{"formula": "Ir5Ga4Bi", "sg": "P4/mmm", "case": "(001) surface, another cut", "xc": "r2SCAN meta-GGA", "specific surface energy [J/m²]": 0.93}
{"formula": "solid solution of 20 mol% AlP in GaP, Be-doped at a level of 10^17.85 cm⁻³, grown under hydrogen (10^−1 bar, 850 °C, anion share 0.45) and thermally annealed at 550 °C", "xc": "VASP (PBEsol)", "log10 of the p-type carrier density in 1/cm³": 17.77, "acceptor level above the valence band maximum [eV]": 0.0476, "supersaturation in energy terms [eV]": -0.944}
{"formula": "Zn-doped GaAs (10^18 cm⁻³) grown at 520 °C with an anion share of 0.5", "xc": "VASP (PBEsol)", "log10 of the p-type carrier density in 1/cm³": 17.95, "decimal logarithm of the solubility in atoms per cubic centimetre": 20.31, "supersaturation in energy terms [eV]": -0.717}
{"formula": "IrZn", "sg": "Pm-3m", "case": "(211) surface", "xc": "r2SCAN meta-GGA", "specific surface energy [J/m²]": 2.07}
{"formula": "AlHF2", "sg": "P-1, triclinic", "xc": "r2SCAN meta-GGA", "cell volume per atom [Å³ per atom]": 10.1}
{"formula": "CoFeAs2", "sg": "Pmn21, orthorhombic", "xc": "r2SCAN meta-GGA", "cell volume per atom [Å³ per atom]": 13.4}
{"formula": "NiRh2Ge", "sg": "Fm-3m, cubic", "xc": "r2SCAN meta-GGA", "largest site-resolved magnetic moment [μB]": 0.83, "magnetization [T]": 0.28, "magnitude of the spin polarisation P at the Fermi energy [%]": 85, "energy advantage of parallel spin alignment over the best alternative arrangement [meV per magnetic atom]": 16, "measured": "saturation moment per atom 0.1425 μB (4.2 K, magnetization)"}
{"formula": "WLi2O4", "sg": "I-42d, tetragonal", "xc": "DD-r²SCANH with spin-orbit coupling", "theoretical bandgap energy [eV]": 8.50, "measured": "WLi2O4 (R-3): optical gap 3.5 eV (indirect-transition Tauc fit, Kubelka-Munk Tauc plot)"}
{"formula": "Si–Si dimer with its dangling bonds capped by –H (left) and –NH2 (right) under an applied strain of +0.5%", "xc": "r²SCAN ΔSCF with a full core hole", "Si 2p XPS shift of the left-hand atom [eV]": 0.24, "2p core-level shift (CLS) of the right-hand silicon atom [eV]": 0.60}
{"formula": "CoVAs", "sg": "Pnma, orthorhombic", "xc": "r2SCAN meta-GGA", "mass per unit volume [g/cm^3]": 7.95, "cohesive energy of the solid [eV per atom]": 4.53}
{"formula": "Ag-doped SnS (10^18.8 cm⁻³) grown at 350 °C with an anion share of 1", "xc": "VASP (PBEsol with hybrid band edges)", "log10 of the p-type carrier density in 1/cm³": 18.87, "acceptor level above the valence band maximum [eV]": 0.00140, "log10 of the compensating charge concentration in cm⁻³": 13.81, "supersaturation in energy terms [eV]": 0.0383}
{"formula": "CeMg2Si2-type Pd2BaAs2", "case": "(0 0 1) surface, another cut", "xc": "r2SCAN meta-GGA", "specific surface energy [J/m²]": 0.83}
{"formula": "InZnIO6", "sg": "P42nm, tetragonal", "case": "(1 1 0) surface, against: SiC", "xc": "band alignment (HSE06, as a correction to r²SCAN+rVV10)", "HSE06 conduction band offset relative to cubic SiC [eV]": -2.61, "HSE06 valence band offset (hole barrier) from cubic SiC [eV]": 2.83, "min(CBO, VBO) relative to cubic SiC (HSE06) [eV]": -2.61}
{"formula": "isolated Sn atom in bulk Cu at a temperature of 345 °C", "xc": "GGA-PBEsol", "vacancy–solute binding energy [eV]": 0.367, "exchange barrier Eex [eV]": 0.414}
{"formula": "InP with 5×10¹³ cm⁻³ Mg at +0.6% strain", "xc": "VASP (r²SCAN)", "binding energy Eb [meV]": 31.6, "⟨r²⟩^(1/2) [nm]": 3.12, "temperature of free-carrier freeze-out [K]": 44.7}
{"formula": "HgMgRb4F8", "sg": "Cmmm, orthorhombic", "xc": "r²SCAN+rVV10", "EST (hole) [eV]": 1.42, "depth of the hole polaron level [eV]": 3.14}
{"formula": "YRbS2", "sg": "P-3m1, trigonal", "xc": "r²SCAN+rVV10", "cell volume per atom [Å³ per atom]": 27.3, "measured": "YRbS2 (R-3m): volume 26.95 Å³/atom (302 K, diffraction)"}
{"formula": "Ge_(1−x)Si_x (x = 37%) doped with 10^19.95 cm⁻³ Ga and grown at 800 °C", "xc": "VASP (PBEsol with hybrid band edges)", "remark": "in holes, at the solubility limit", "log10 doping limit (cm⁻³)": 20.25}
{"formula": "Be5Pt", "sg": "F-43m, cubic", "xc": "r²SCAN+rVV10", "cell volume per atom [Å³ per atom]": 8.8}
{"formula": "TiS3", "sg": "P21/m, monoclinic", "xc": "vdW-DF-cx", "magnetic moment [μ_B/atom]": 0.00}
{"formula": "SnZrSe4", "sg": "P2/m, monoclinic", "xc": "optB86b-vdW", "magnetic moment [μ_B/atom]": 0.00}
{"formula": "VKTeO6", "sg": "P3, trigonal", "case": "neutral oxygen vacancy defect (Va_O), O-rich", "xc": "r²SCAN+U", "formation energy [eV]": 1.60}
{"formula": "ULaTe2", "sg": "P4/mmm, tetragonal", "xc": "r2SCAN meta-GGA", "largest site-resolved magnetic moment [μB]": 2.88, "magnetization [T]": 0.00, "magnitude of the spin polarisation P at the Fermi energy [%]": 0.0, "energy advantage of parallel spin alignment over the best alternative arrangement [meV per magnetic atom]": -12.8}
{"formula": "LiLu2Ir", "sg": "Fm-3m", "xc": "r2SCAN meta-GGA", "mass per unit volume [g/cm^3]": 11.79, "decomposition energy ΔEd (compound minus competing phases) [meV atom⁻¹]": -51, "cohesive energy of the solid [eV per atom]": 5.03, "electronic density of states at the Fermi level N(EF) [per eV per atom]": 0.44}
{"formula": "AlScCu2O4", "sg": "C2/m, monoclinic", "xc": "r2SCAN meta-GGA", "cell volume per atom [Å³ per atom]": 11.3}
{"formula": "AlZrOs2", "sg": "Fm-3m, cubic", "xc": "r2SCAN meta-GGA", "cell volume per atom [Å³ per atom]": 15.6}
{"formula": "tetragonal PbTeO3", "xc": "r2SCAN meta-GGA", "mass per unit volume [g/cm^3]": 7.36, "decomposition energy ΔEd (compound minus competing phases) [meV atom⁻¹]": -10, "cohesive energy of the solid [eV per atom]": 3.94, "measured": "PbTeO3 (cubic): density 7.39 g/cm³ (directly measured density)"}
{"formula": "cubic spinel Zn2GeO4", "xc": "r2SCAN meta-GGA", "magnetic moment [μ_B/atom]": 0.00}
{"formula": "BAs, doped with 10^19.25 cm⁻³ Be, grown at 850 °C with anion share 1", "xc": "HSE06 (33% exact exchange in cubic BN) defect energies in mass action", "log10 of the p-type carrier density in 1/cm³": 19.25, "supersaturation in energy terms [eV]": 0.190}
{"formula": "Mg4NaRb3H12", "sg": "Im-3m, cubic", "xc": "r2SCAN meta-GGA", "mass per unit volume [g/cm^3]": 2.46, "decomposition energy ΔEd (compound minus competing phases) [meV atom⁻¹]": 21, "cohesive energy of the solid [eV per atom]": 2.22}
{"formula": "ZnBeTe2", "sg": "Pmc21", "xc": "HSE06 hybrid DFT", "theoretical direct band gap [eV]": 2.71, "mass per unit volume [g/cm^3]": 5.36}
{"formula": "Pd7Rh6La4", "sg": "Im-3m, cubic", "xc": "r2SCAN meta-GGA", "magnetic moment [μ_B/atom]": 0.00}